First-principles data

tetragonal MgYPd$_2$ in P4/mmm by TM → volume 18.5 Å³ per atom
trigonal Cd$_3$Hg$_3$Se$_5$Te in P3m1, (10$\bar{1}$0) in-plane biaxial strain of -1.5% by r²SCAN → lowest optical phonon at the zone centre (negative if imaginary) 14.28 cm⁻¹
cubic ZrNiCuAl in F$\bar{4}$3m, +1.5% (001) biaxial strain, out-of-plane dimension fixed by r²SCAN → lowest optical phonon at the zone centre (negative if imaginary) 108.2 cm⁻¹
monoclinic RbTaSI$_2$Cl$_2$ in C2 by rMGGAC (remark: doubtful) → hole mass (harmonic mean over directions) 2.029 m_e
tetragonal GdOCl in P4/nmm by HSE06 → volume 18.1 Å³ per atom
tetragonal ordered Si$_{0.5}$Ge$_{0.5}$C in P$\bar{4}$m2 by PET-OMAD-S (machine-learned potential) → transverse speed of sound in a polycrystal 5.814 km/s, elastic Debye temperature 855.2 K
Mg2SSe in R-3m by PBEsol → volume 18.8 Å³ per atom
V2Co3 in I4/mmm by PET-OMat-S (machine-learned potential) (remark: without LO-TO splitting) → highest zone-center phonon frequency 263 cm⁻¹
orthorhombic ordered In$_{0.5}$Al$_{0.5}$S in Ima2 by r2SCAN+D3(BJ) → hole mass (harmonic mean over directions) 0.541 m_e
TaNbMo in Imma, on the lattice of ZrNbMo by r²SCAN → density of states within about 0.2 eV of the Fermi level 0.450 states/eV per atom, Drude plasma energy (mean over directions) 4.317 eV, resistivity times mean free path, ρλ (mean over directions) 15.95 10⁻¹⁶ Ω m²
trigonal HfSnS$_4$ in P3m1, +4.5% uniaxial strain parallel to [1$\bar{1}$00] by rev-vdW-DF2 → energy relative to the unstrained cell 16.80 meV/atom, uniaxial stress, positive in tension 5.181 GPa
Zr2CTe in P63/mmc by PBEsol → bulk modulus 149 GPa
cubic YCo$_4$Ga in F$\bar{4}$3m, -1% uniaxial strain parallel to [001] by r²SCAN (remark: without LO-TO splitting) → highest zone-center phonon frequency 287 cm⁻¹
orthorhombic CoNiGe$_2$ in Pmc2$_1$ by N12 (remark: doubtful: it relaxed to a cell whose proportions differ from the given one's by over 8%) → density of states within about 0.2 eV of the Fermi level 0.426 states/eV per atom
monoclinic Ca$_3$Ga$_6$BiSb$_2$ in C2/m by r²SCAN → lowest optical phonon at the zone centre (negative if imaginary) -38.53 cm⁻¹
orthorhombic ordered TlOCl$_{0.5}$I$_{0.5}$ in Pmm2, (001) in-plane biaxial strain of +1.2% by rVV10 → lowest optical phonon at the zone centre (negative if imaginary) 25.80 cm⁻¹
monoclinic Zr$_3$ScAg$_4$Ga$_4$ in C2/m by PBEsol → longitudinal speed of sound in a polycrystal 4.823 km/s, transverse speed of sound in a polycrystal 2.626 km/s, elastic Debye temperature 334.1 K
MgMoN2 in P63/mmc by r²SCAN → lattice constant a 2.909 Å, lattice constant c 10.53 Å, density 6.382 g/cm³, mean distance to the nearest neighbour 2.126 Å, shortest distance from Mg to its first shell of neighbours 2.150 Å, longest distance from Mg to its first shell of neighbours 2.150 Å [experiment: a = 2.911, c = 10.55 Å (powder XRD)]
orthorhombic RbKGaF$_5$ in Pmmm by PET-MAD-S 1.6 (machine-learned potential) → lowest optical phonon at the zone centre (negative if imaginary) 72.93 cm⁻¹
tetragonal ordered Hf$_{0.75}$Zr$_{0.25}$N in P4/mmm by r²SCAN → calculated band gap 0.00 eV
Ta3ZrVN5 in P3m1 by LDA → density of states within about 0.2 eV of the Fermi level 0.244 states/eV per atom
SnSi3 in P-4m2, +3% uniaxial strain along [100], other dimensions held by evGW0@r2SCAN → calculated band gap 0.74 eV
tetragonal AuIn$_3$P$_2$Te$_2$ in P$\bar{4}$m2 by GAM → volume 31.1 Å³ per atom
Ca2PdSe in R-3m by r²SCAN → formation energy -1.33 eV per atom
tetragonal TiCo$_2$Pt in P4/mmm, (001) in-plane biaxial strain of -1.5% by WC → net magnetic moment 0.45 μB per atom
cubic ordered ZnTe$_{0.75}$Se$_{0.25}$ in P$\bar{4}$3m by LDA → highest zone-centre vibration of the computed cell 200.8 cm⁻¹, energy of mixing from ZnTe and ZnSe in the F-43m structure 17.37 meV/atom
coesite (SiO$_2$), (100) in-plane biaxial strain of +1.2% by vdW-DF-cx → calculated band gap 5.74 eV [experiment: unstrained SiO2 (phase not stated): band gap = 8.6 eV (bulk)]
tetragonal BeHg$_3$S$_4$ in I$\bar{4}$2m, (001) in-plane biaxial strain of +1% by HSE06 → calculated smallest direct gap 1.383 eV, energy relative to the unstrained cell 0.995 meV/atom, mean in-plane stress, positive in tension 0.709 GPa
tetragonal ZrVPb in I4/mmm, in the unit cell of ZrVSb by PBEsol (remark: without LO-TO splitting) → highest zone-center phonon frequency 283 cm⁻¹
tetragonal CaHfSb in P4/nmm by r2SCAN+SOC → formation energy -0.79 eV per atom
Cs2MgH4 in I4/mmm by HSE06 → volume 19.8 Å³ per atom [experiment: Cs2MgH4 (Pnma): volume = 23.59 Å³/atom (diffraction)]
cubic NaLi$_3$HfS$_4$ in P$\bar{4}$3m by MACE-MPA-0 (machine-learned potential) → volume 25.2 Å³ per atom